DFT results

With PET-OMat-S (machine-learned potential), we obtain for a (11-20)-oriented Hf3Ti2In3 surface (No. 193) (8.2-Å-thick slab) a surface energy of 1.5 J/m². Calculations on a thallium-for-zinc substitution (site 4 of 6) in AgZn3GaS5 (No. 1) (1/12 substitution) with r²SCAN+D3(BJ) yield a net spin moment of the cell of 1 μB and a largest spin moment on one atom of 0.206 μB. With PET-MAD-S 1.6 (machine-learned potential), we obtain for Ti2TaSi2 (No. 127) an elastic constant C44 of 110.2 GPa, a Poisson's ratio (Hill average) of 0.209, a longitudinal speed of sound in a polycrystal of 6.258 km/s, a transverse speed of sound in a polycrystal of 3.794 km/s and an elastic Debye temperature of 504.0 K. Calculations on the (010) surface of Ru3CuAl6 (Amm2) (8.7 Å film) with GGA-PBEsol yield a surface energy of 1.8 J/m². Calculations on a (010)-oriented Hf3Rh2CuGaAl2 surface (No. 38) (6.2-Å-thick slab) with HSE (remark: doubtful) yield a density of states within about 0.2 eV of the Fermi level of 0.644 states/eV per atom. Calculations on neutral oxygen at an interstitial site in Hf4GePN2 (No. 187) (32-atom supercell) with DFT-LDA yield a density of states within about 0.4 eV of the Fermi level of 0.316 states/eV per atom. With DD-RSH-CAM, we obtain for RbKAgP (No. 11) a computed widest gap near the Fermi level of 2.267 eV and a computed gap between filled and empty levels of 2.267 eV. Calculations on MnBiVO5 (No. 2) with HSE yield a lattice constant a of 5.395 Å, a lattice constant b of 6.952 Å and a lattice constant c of 7.038 Å. When MnBiVO5 (P-1) is measured, a = 6.912, b = 6.991, c = 5.354 Å (X-ray diffraction, on the paper's own axes). Calculations on Cr4InAlC2 (No. 187) with MACE-MPA-0 (machine-learned potential) (remark: without LO-TO splitting) yield a highest zone-center phonon of 495 cm⁻¹. Calculations on a (11-20)-oriented AgSb3 surface (No. 166) (12.6-Å-thick slab) with HSE yield a work function of 4.5 eV. With HSE, we obtain for Ni substituting for Nb in Ba2LaNbO6 (C2/m) (1 in 4) a substitution energy of 10.4 eV. With r²SCAN, we obtain for a neutral yttrium vacancy (next to 3 Se and 3 Te) in Y8PTe4Se3 (No. 166) (32-atom supercell) a mean outward shift of the defect site's first shell of neighbours of -0.018 Å and a largest shift of a host atom of 0.116 Å. Calculations on a (001)-oriented slab of La2Ni3Si2 (approximately 12 Å thick, indexed in the ordered unit cell, with Pt on the outermost Ni sites) with r²SCAN yield a computed band gap of 0.0 eV. Calculations on neutral yttrium on the antimony site in YGa2Sb (No. 123) (32-atom cell, chemical potentials of the pure elements) with r²SCAN yield a formation energy of 0.4 eV. With GGA-PBEsol, we obtain for a palladium-for-molybdenum substitution in A15 Mo3Ir (1/24 substitution) a substitution energy of 0.3 eV. Calculations on a (10-10)-oriented KFeMo2O8 surface (No. 164) (9.8-Å-thick slab) with r²SCAN+rVV10 yield an electron affinity of 4.8 eV. Calculations on TiRh2Si (No. 139) with GGA-PBEsol yield a formation energy of -0.9 eV per atom. Calculations on a (001)-oriented slab of Fe4Al3 (~10 Å thick ({100} of the parent cubic lattice), outermost Al replaced by Ga) with HISS yield a magnetic moment of 1.5 μB per atom. With r²SCAN, we obtain for RbPtO6I (No. 149) a volume of 17 Å³ per atom. Calculations on a zirconium-for-hafnium substitution in HfPd2Cu (No. 59) (1/8 substitution) with SevenNet-l3i5 (machine-learned potential) yield a substitution energy of 0.1 eV. With r²SCAN+SOC, we obtain for CsKCd2Sb2 (No. 164) a computed smallest direct gap of 0.288 eV. Calculations on Sc2Pt3CuSi4 (P-4m2) with rev-vdW-DF2 yield a density of states within about 0.4 eV of the Fermi level of 0.454 states/eV per atom. With HSE12, we obtain for a (001)-oriented CuTiGe surface (No. 139) (13.0-Å-thick slab) a computed band gap of 0.0 eV. Calculations on a (11-20)-oriented MgCd3SeTe3 surface (No. 156) (9.0-Å-thick slab) with SevenNet-0 (machine-learned potential) yield a surface energy of 0.2 J/m².